Crystal, Symmetry, Case, Theory, Remark, Result, lab value
beta-diplatinum silicide, -, "(101̄0) slab, thickness t = 5.6 Å", DFT-PBEsol, -, surface energy 1.87 J/m², -
W2Mo, Fmmm, "(001) surface, 6.7 Å film", MACE-MPA-0 (machine-learned potential), -, surface energy 3.18 J/m², -
VSeTe, #164, -, DFT (r2SCAN), -, net moment 0.32 μB per atom, -
MgZnO₂, #156, "neutral Va_O defect (site 5 of 6), 36-atom supercell, elemental reference states", MACE-MPA-0 (machine-learned potential), -, defect formation energy 5.85 eV, -
Cd₂ZnS₃, #156, "Mn_Zn defect, sublattice concentration 1/4", hybrid DFT (HSE06), -, computed widest gap near the Fermi level 2.221 eV; computed gap between filled and empty levels 2.221 eV; net spin moment of the cell 5 μB; largest spin moment on one atom 4.480 μB, -
CuAu-ordered Ga₂AsSb, -, "neutral Va_Ga defect, 32-atom supercell, elemental reference states", DFT-PBEsol, doubtful, defect formation energy 2.29 eV, -
Ta₂O₅ (tantalum(V) oxide), #65, "(010) slab, thickness t = 19.7 Å", DFT-PBE, -, computed band gap 0.95 eV, "bulk Ta2O5 (Amm2): band gap 4.0 eV (powder, diffuse reflectance)"
In₂GaP₂As, #156, "(112̄0) slab, thickness t = 8.2 Å", DFT (LDA), doubtful: it includes the strain energy of another functional's geometry, surface energy 0.70 J/m², -
Al₅PAs₃Sb, #44, "(010) slab, thickness t = 6.1 Å", PET-MAD-S 1.6+D3(BJ) (machine-learned potential), -, surface energy 0.96 J/m², -
Cu₂GaAlS₄, #82, "neutral Va_Al defect, cell size N_atoms = 32", PBEsol+D3, -, computed widest gap near the Fermi level 1.263 eV; computed gap between filled and empty levels 0.000 eV, -
rhombohedral BiAlO₃, -, "(112̄0) slab, thickness t = 5.4 Å", DFT-PBE, -, electron affinity 2.62 eV, -
Bi2Sb6Se5STe6, Pm, -, r2SCAN+D4, -, hole mass (harmonic mean over directions) 0.170 m_e, -